Calculated properties

MgLa$_3$Y$_2$ (space group P4/mmm)
functional: r²SCAN
remark: doubtful: it relaxed to a cell whose proportions differ from the given one's by over 8%
elastic stiffness coefficient c$_{33}$: 36.94 GPa
elastic stiffness coefficient c$_{44}$: 27.66 GPa
Poisson's ratio from the Hill-averaged bulk and shear moduli: 0.304
polycrystalline longitudinal elastic wave velocity v$_l$: 3.204 km s⁻¹
transverse sound velocity v$_t$ of the polycrystalline aggregate: 1.699 km s⁻¹
Debye temperature Θ$_D$ from the average sound velocity: 173.9 K

Ta$_2$PtAl$_3$ (space group P6$_3$/mmc), same cell size and shape as Ta$_2$NiAl$_3$
functional: WC
N(E) within ~0.4 eV of E$_F$: 0.355 states/eV per atom

YNbO4 (space group F-43m)
functional: GGA-PBEsol
compression modulus: 67 GPa

NaCu$_2$PSe$_4$ (space group I$\bar{4}$2m)
functional: HLE17
m$_e$*: 0.30 m_0

BaLuF$_5$ (space group P4/mmm)
functional: LDA
remark: doubtful: it includes the strain energy of another functional's geometry
enthalpy of formation: -4.25 eV per atom

Ti$_4$PtAg (space group P4/mmm)
functional: PET-OMat-S (machine-learned potential)
remark: without LO-TO splitting
highest phonon wavenumber at q = 0 (without LO–TO splitting): 299 1/cm

YGa$_2$AlN$_4$ (space group Pm)
functional: GGA-PBEsol
transverse sound velocity v$_t$ of the polycrystalline aggregate: 3.502 km s⁻¹
Debye temperature Θ$_D$ from the average sound velocity: 502.4 K

CsRbHOBr (space group P1), same cell size and shape as CsRbHOCl
functional: SCAN0
calculated minimum direct band gap: 5.899 eV

Na$_2$InSbI$_6$ (space group R3)
functional: GGA-PBEsol
enthalpy of formation: -0.89 eV per atom

titanium monosulfide (space group P6$_3$/mmc), (10$\bar{1}$0) in-plane biaxial strain of -2.4%
functional: GGA-PBEsol
atomic volume: 13.9 Å³/atom
experimental value: unstrained TiS (P63/mmc): volume = 15.18 Å³/atom (diffraction)

Ca$_4$PAsO (space group I4mm)
functional: rSCAN
calculated minimum direct band gap: 1.823 eV

Ag$_2$CuSnS$_4$ (space group Fmm2)
functional: GGA-PBEsol
compression modulus: 71 GPa